PBE0@PBE predicts that AgAuO (#67) (+0.8% uniaxial strain along [100]) has a theoretical minimum direct energy gap of 2.414 eV.

PBE gives Ni<sub>3</sub>Ag<sub>3</sub>Ga<sub>2</sub> (#47) a N(E) within ~0.2 eV of E<sub>F</sub> of 0.441 states/eV per atom.

MS2 predicts that NbPtS<sub>4</sub> (#12) has a N(E) within ~0.2 eV of E<sub>F</sub> of 0.611 states/eV per atom.

PBE+U gives NaAg<sub>3</sub>Fe<sub>4</sub>F<sub>12</sub> (#6) a lattice parameter a of 5.686 Å, a b lattice parameter of 8.205 Å, a unit cell dimension c of 5.761 Å and a cell angle beta (conventional cell) of 90.20 degrees.

MACE-MPA-0 (machine-learned potential) predicts that Ta2Nb4C3 (C2/m) (C2/m order with 50% unlike pairs) has a bulk modulus B of 252 GPa.

HSE06@PBE predicts that InGa<sub>2</sub>Al<sub>3</sub>N<sub>6</sub> (#8) (at 16 GPa) has a theoretical minimum direct energy gap of 3.636 eV.

rev-vdW-DF2 gives MoReSn<sub>2</sub>S<sub>8</sub> (#25) (+0.5% uniaxial strain along [001]) a maximum distance from Re to its first-shell neighbors of 2.412 Å and a mean ε<sub>trans</sub> of -0.110 %.

MACE-MPA-0 (machine-learned potential) gives FeCo3S8 (R-3) an atomic volume of 13 Å³ per atom.

PET-MAD-S 1.6 (machine-learned potential) gives Ge<sub>3</sub>As<sub>4</sub> (#159) an atomic volume of 25 Å³ per atom.

PBE+D3(BJ) gives LiHN<sub>2</sub>O<sub>6</sub> (#155) a ΔE<sub>f</sub> of 0.9 eV per atom.

PBE gives niobium carbide (#194) (at 10 GPa) an atomic volume of 11 Å³ per atom. Measurements on NbC (Fm-3m) at ambient pressure find a volume of 11.16 Å³/atom (diffraction).

LDA predicts that CoNi<sub>3</sub>Si<sub>8</sub> (#12) (+2% uniaxial strain along [010]) has a N(E) within ~0.4 eV of E<sub>F</sub> of 0.200 states/eV per atom, a strain energy of 2.912 meV/atom and a stress along the uniaxial loading direction (positive for tension) of 3.902 GPa.